Calculated properties

Q: What does HSE06 give for zinc-blende mercuric telluride(110) surface (4.6 Å thick film)?
A: The calculated minimum direct energy gap is 1.991 eV.
When bulk HgTe (F-43m) is measured, the band gap is 0.0 eV (300 K).

Q: What does HSEsol give for the (010) surface of In2GaAsP2 in Cc (12.3 Å film)?
A: The calculated minimum direct energy gap is 1.767 eV.

Task: estimate the LDA result for monoclinic Sc4O3Se2S(100) surface in C2 (13.2 Å thick film) (remark: doubtful: the cells may differ in a second way, such as a distortion that only some of them made, so their differences needn't come from the stated change).
Answer: calculated minimum direct energy gap 1.384 eV

Q: What does PBE0@PBE give for the (11-20) surface of Al2AsSb in R3m (6.3 Å film)?
A: The calculated minimum direct energy gap is 1.323 eV.

Task: estimate the HSE06 result for the (110) surface of Cs2PtH3F3 in Fmm2 (9.3 Å film).
Answer: calculated minimum direct energy gap 3.924 eV

Q: What does HSE06@PBE give for a film with its surfaces parallel to the (110) planes of gallium(III) arsenide (around 8 angstroms thick, outermost arsenic swapped out for antimony)?
A: The calculated minimum direct energy gap is 1.578 eV.

Q: What does HSE06@PBE give for the (010) surface of Ge2N2O in Cmc21 (8.8 Å film)?
A: The calculated minimum direct energy gap is 2.909 eV.

Q: What does HSEsol give for the (110) surface of chalcopyrite CuAlS2 in I-42d (7.6 Å film)?
A: The calculated minimum direct energy gap is 3.111 eV.
Experimentally, bulk CuAlS2 (I-42d) has a band gap of 3.49 eV (300 K, optical).

Q: What does HSE06@PBE give for rhombohedral YKS2(11-20) surface in R-3m (6.1 Å thick film)?
A: The calculated minimum direct energy gap is 3.047 eV.

Q: What does HSE06@PBE give for the (0001) surface of hexagonal diamond Si in P63/mmc (15.8 Å film, hydrogen-capped)?
A: The calculated minimum direct energy gap is 1.937 eV.
In experiments on bulk Si (phase not stated), the smallest direct gap is 3.4 eV (4 K).

Q: What does PBE give for orthorhombic Ga3PAsSb(100) surface in Imm2 (6.0 Å thick film) (remark: doubtful: the gap is so narrow that the bands may be crossed or inverted)?
A: The calculated minimum direct energy gap is 0.443 eV.

Task: estimate the PBEsol+D3(BJ) result for trigonal ordered Ga0.5Al0.5N(11-20) surface in P3m1 (9.5 Å thick film).
Answer: calculated minimum direct energy gap 2.255 eV